GdBi2O4Cl [#123] | LDA (VWN) | maximum atom-resolved spin moment: 6.899 Bohr magnetons
Ra2LaOsO6 [#225], biaxially strained by +3% in the (001) plane | r2SCAN | maximum atom-resolved spin moment: 2.156 Bohr magnetons | median optical transition energy E_med: 7.231 eV | ΔE vs. the undeformed cell: 23.53 meV/atom | mean in-plane stress (negative in compression): 7.421 GPa
NiTa2F12 [P-1] | r2SCANh | maximum atom-resolved spin moment: 1.809 Bohr magnetons
Y5Mo2O12 [#12], under uniaxial strain of +1.5% in the [100] direction | HSE06 | maximum atom-resolved spin moment: 0.345 Bohr magnetons
AgNiRhCl6 [#162], lattice parameters set to KNiRhCl6 values | rev-vdW-DF2 | maximum atom-resolved spin moment: 1.411 Bohr magnetons
CaFeSb2O6 [#146] | PBEsol+SOC | maximum atom-resolved spin moment: 3.607 Bohr magnetons | largest magnitude of the atomic orbital moment μL: 0.077 Bohr magnetons
RuInO4 [P21/c], -1.5% biaxial strain in the (001) plane | HSE06 | maximum atom-resolved spin moment: 2.134 Bohr magnetons
BiCr7O12 [#12] | PBE+U | maximum atom-resolved spin moment: 3.060 Bohr magnetons
LiMnAu2 [Fm-3m], spins up-up-down-down | PBEsol+SOC | maximum atom-resolved spin moment: 3.830 Bohr magnetons | largest magnitude of the atomic orbital moment μL: 0.019 Bohr magnetons
CsNaLiNiO2 [#119] | HSE06 | maximum atom-resolved spin moment: 0.825 Bohr magnetons
MnZn3Te4 [#160], up-up-down magnetic order | PBEsol | maximum atom-resolved spin moment: 4.127 Bohr magnetons | energy relative to the solution from a ferromagnetic initial guess: -19.49 meV per Mn atom
uranium(V,VI) oxide [#65], biaxially strained by +0.75% in the (010) plane | MS1 | maximum atom-resolved spin moment: 0.864 Bohr magnetons | ΔE vs. the undeformed cell: 1.415 meV/atom | mean in-plane stress (negative in compression): 2.613 GPa
InFeB2O6 [#148], up-up-down magnetic order | PBEsol | maximum atom-resolved spin moment: 4.018 Bohr magnetons | ΔE vs. the FM-start solution: -38.88 meV per Fe atom
RbMnSb [P4/nmm], on the lattice of RbMnBi | rev-vdW-DF2 | maximum atom-resolved spin moment: 3.849 Bohr magnetons [measured: unstrained RbMnSb (P4/nmm): ordered moment = 4.22 μB (for Mn, at 9.9 K, by neutron diffraction)]
C10H14FeN4O12 [#2] | r2SCAN+rVV10 | maximum atom-resolved spin moment: 3.625 Bohr magnetons
CrPd2O6 [C2/m], spins alternating (110) planes | r2SCAN+rVV10 | maximum atom-resolved spin moment: 2.066 Bohr magnetons | energy difference ΔE relative to the ferromagnetically initialised solution: 44.49 meV per Cr atom